Computed values

AlNiFe2 (space group P4_2/mmc) by PBE → site magnetic moment (max.) 2.63 Bohr magnetons, μ_0M_s 1.13 T, magnitude of the spin polarization at the Fermi level 24 %, energy of the lowest non-ferromagnetic order relative to the ferromagnetic state 108 meV per magnetic atom [measured: AlNiFe2 (inverse Heusler, Hg2CuTi type, F-43m): saturation moment per atom 1.115 μB (SQUID magnetometry)]
Li4CaZnFe4O10 (space group Cm) by r2SCAN → site magnetic moment (max.) 3.55 Bohr magnetons, μ_0M_s 0.00 T, energy of the lowest non-ferromagnetic order relative to the ferromagnetic state -285.8 meV per magnetic atom
GaMg2Y (space group Cmcm) by r2SCAN → site magnetic moment (max.) 0.10 Bohr magnetons, μ_0M_s 0.04 T, magnitude of the spin polarization at the Fermi level 1 %, energy of the lowest non-ferromagnetic order relative to the ferromagnetic state 8 meV per magnetic atom
MnPbCs2F6 (space group P6_3/mmc) by r²SCAN+U → site magnetic moment (max.) 4.21 Bohr magnetons, μ_0M_s 0.00 T, energy of the lowest non-ferromagnetic order relative to the ferromagnetic state -6 meV per magnetic atom
MnCoTeO6 (space group P4_2nm) by r²SCAN+U → site magnetic moment (max.) 2.81 Bohr magnetons, μ_0M_s 0.75 T, energy of the lowest non-ferromagnetic order relative to the ferromagnetic state 16 meV per magnetic atom
ZrLaSb (space group I4/mmm) by r2SCAN → site magnetic moment (max.) 0.21 Bohr magnetons, μ_0M_s 0.00 T, magnitude of the spin polarization at the Fermi level 0.0 %, energy of the lowest non-ferromagnetic order relative to the ferromagnetic state -6 meV per magnetic atom
SrRu3Ga2 (space group P6/mmm) by r2SCAN → site magnetic moment (max.) 1.00 Bohr magnetons, μ_0M_s 0.32 T, magnitude of the spin polarization at the Fermi level 29 %, energy of the lowest non-ferromagnetic order relative to the ferromagnetic state 11.5 meV per magnetic atom
α-manganese arsenide by r2SCAN → site magnetic moment (max.) 3.73 Bohr magnetons, μ_0M_s 1.23 T, magnitude of the spin polarization at the Fermi level 7 %, energy of the lowest non-ferromagnetic order relative to the ferromagnetic state 75 meV per magnetic atom [measured: ordered moment 3.4 μB (NiAs type, for Mn), saturation magnetisation 0.842 T (298 K)]
MnCr2B2 (space group P4/mbm) by PBE → site magnetic moment (max.) 1.47 Bohr magnetons, μ_0M_s 0.00 T, magnitude of the spin polarization at the Fermi level 0.0 %, energy of the lowest non-ferromagnetic order relative to the ferromagnetic state -51 meV per magnetic atom
SnMn2O6 (space group P4_2/mnm) by r²SCAN+U → site magnetic moment (max.) 2.58 Bohr magnetons, μ_0M_s 0.00 T, energy of the lowest non-ferromagnetic order relative to the ferromagnetic state -22 meV per magnetic atom
MnRhO3 (space group R3) by r²SCAN+U → site magnetic moment (max.) 3.84 Bohr magnetons, μ_0M_s 0.89 T, energy of the lowest non-ferromagnetic order relative to the ferromagnetic state 22.2 meV per magnetic atom
CrSc2Rb3O6 (space group R-3m) by r2SCAN (remark: the magnetic order is undecided) → site magnetic moment (max.) 2.55 Bohr magnetons, μ_0M_s 0.21 T, energy of the lowest non-ferromagnetic order relative to the ferromagnetic state 0.0 meV per magnetic atom
Ni2Li6N3 (space group Amm2) by r2SCAN (remark: the magnetic order is undecided) → site magnetic moment (max.) 0.32 Bohr magnetons, μ_0M_s 0.00 T, magnitude of the spin polarization at the Fermi level 0.0 %, energy of the lowest non-ferromagnetic order relative to the ferromagnetic state -2 meV per magnetic atom
FeYbB4 (space group Cmmm) by r2SCAN → site magnetic moment (max.) 1.36 Bohr magnetons, μ_0M_s 0.00 T, magnitude of the spin polarization at the Fermi level 0.0 %, energy of the lowest non-ferromagnetic order relative to the ferromagnetic state -31 meV per magnetic atom
EuHCl (space group P4/nmm) by r2SCAN → site magnetic moment (max.) 6.71 Bohr magnetons, μ_0M_s 1.46 T, energy of the lowest non-ferromagnetic order relative to the ferromagnetic state 2 meV per magnetic atom
NaNiF3 (sodium nickel fluoride) (space group R3c) by r²SCAN+U → site magnetic moment (max.) 1.74 Bohr magnetons, μ_0M_s 0.00 T, energy of the lowest non-ferromagnetic order relative to the ferromagnetic state -45 meV per magnetic atom [measured: NaNiF3 (orthorhombic, Pnma): ordered moment 2 μB (for Ni, 4.2 K); NaNiF3 (phase not stated): saturation moment per atom 0.0118 μB (in a saturating field, 77 K, weak ferromagnetic moment of canted antiferromagnet)]
CrThP2O8 (space group P-1) by r²SCAN+U → site magnetic moment (max.) 3.12 Bohr magnetons, μ_0M_s 0.00 T, energy of the lowest non-ferromagnetic order relative to the ferromagnetic state -23 meV per magnetic atom
GaPr2 (space group P6_3/mmc) by r2SCAN (remark: 4f moments left out; the magnetic order is undecided) → site magnetic moment (max.) 0.28 Bohr magnetons, μ_0M_s 0.10 T, magnitude of the spin polarization at the Fermi level 46 %, energy of the lowest non-ferromagnetic order relative to the ferromagnetic state 1 meV per magnetic atom
Li3Fe2MoO6 (space group C2/m) by r2SCAN → site magnetic moment (max.) 3.74 Bohr magnetons, μ_0M_s 0.00 T, energy of the lowest non-ferromagnetic order relative to the ferromagnetic state -2 meV per magnetic atom
ThUHg6 (space group P-3m1) by PBE → site magnetic moment (max.) 2.62 Bohr magnetons, μ_0M_s 0.00 T, magnitude of the spin polarization at the Fermi level 0.0 %, energy of the lowest non-ferromagnetic order relative to the ferromagnetic state -36 meV per magnetic atom
Cu2PbO3 (space group C2/c) by r2SCAN → site magnetic moment (max.) 0.61 Bohr magnetons, μ_0M_s 0.00 T, energy of the lowest non-ferromagnetic order relative to the ferromagnetic state -20 meV per magnetic atom
CrNiS2Cl (space group Pnma) by r2SCAN → site magnetic moment (max.) 2.64 Bohr magnetons, μ_0M_s 0.13 T, energy of the lowest non-ferromagnetic order relative to the ferromagnetic state -42 meV per magnetic atom
LaCr2Si2C (space group P4/mmm) by r2SCAN → site magnetic moment (max.) 1.54 Bohr magnetons, μ_0M_s 0.00 T, magnitude of the spin polarization at the Fermi level 0.0 %, energy of the lowest non-ferromagnetic order relative to the ferromagnetic state -11 meV per magnetic atom
GdKGeTe4 (space group P2_1) by r²SCAN+rVV10 (remark: the magnetic order is undecided) → site magnetic moment (max.) 7.05 Bohr magnetons, μ_0M_s 0.00 T, energy of the lowest non-ferromagnetic order relative to the ferromagnetic state 0.0 meV per magnetic atom